DFT results

Hf₃OTa (Pm3̄m) / DFT-r2SCAN / atomic volume 17.5 Å^3/atom
AsCeO (I4/mmm) / DFT-r2SCAN / atomic volume 19.7 Å^3/atom
In₃₁S₁₆Sn₁₆Ta (P1) / r2SCAN+rVV10 / atomic volume 30.2 Å^3/atom
Al₄CaNi (Cmcm) / DFT-r2SCAN / atomic volume 17.4 Å^3/atom
Nb₆V₇ (R3̄m) / DFT-r2SCAN / atomic volume 15.7 Å^3/atom
dolomite-type B₂CaO₆Sn / r2SCAN+rVV10 / atomic volume 10.9 Å^3/atom; vs lab value: volume = 10.96 Å³/atom (diffraction)
GaGe (F-43m) / DFT-r2SCAN / atomic volume 23.3 Å^3/atom
BiLa₂Te (R3̄m) / DFT-r2SCAN / atomic volume 35.6 Å^3/atom
La16Pd15SnSb32 (I-42m) / r2SCAN+rVV10 / atomic volume 25.7 Å^3/atom
BiCaCl₆K (P3̄1c) / HSEsol / atomic volume 32.1 Å^3/atom
Nb₈Ni₂PdSb₄ (I4̄2m) / DFT-r2SCAN / atomic volume 18.1 Å^3/atom
EuSi (Cmcm) / DFT-r2SCAN / atomic volume 24.9 Å^3/atom
Hg₄MgTe₅ (I4̄m2) / DFT-r2SCAN / atomic volume 35.1 Å^3/atom
Hf₃Lu₄O₁₂ (R3̄) / DFT-r2SCAN / atomic volume 12.5 Å^3/atom
Cu2HgSiSe2S2 (C2) / DFT-r2SCAN / atomic volume 20.7 Å^3/atom
Ge₄Ni₆Y (R3̄m) / DFT-r2SCAN / atomic volume 13.3 Å^3/atom
pyrite-type As₂Pt / r2SCANh / atomic volume 17.9 Å^3/atom; vs lab value: volume = 17.70 Å³/atom (diffraction)
K₂O₄S (Pnma) / DFT-r2SCAN / atomic volume 15.3 Å^3/atom; vs lab value: volume = 15.17 Å³/atom (50 K, diffraction)
Ca₇GaO₄₈Ru₁₆ (P3̄1m) / DFT-r2SCAN / atomic volume 12.3 Å^3/atom
AsCuNa₂ (Cmcm) / r2SCAN+rVV10 / atomic volume 20.2 Å^3/atom
CdNi2TeO6 (R3) / DFT-r2SCAN / atomic volume 11.2 Å^3/atom
LiRbTe (P4/nmm) / DFT-r2SCAN / atomic volume 32.6 Å^3/atom
AgPt₅Si (P4/mmm) / DFT-r2SCAN / atomic volume 15.6 Å^3/atom
TaTe₄Zr (P3̄m1) / r2SCAN+D4 / atomic volume 29.4 Å^3/atom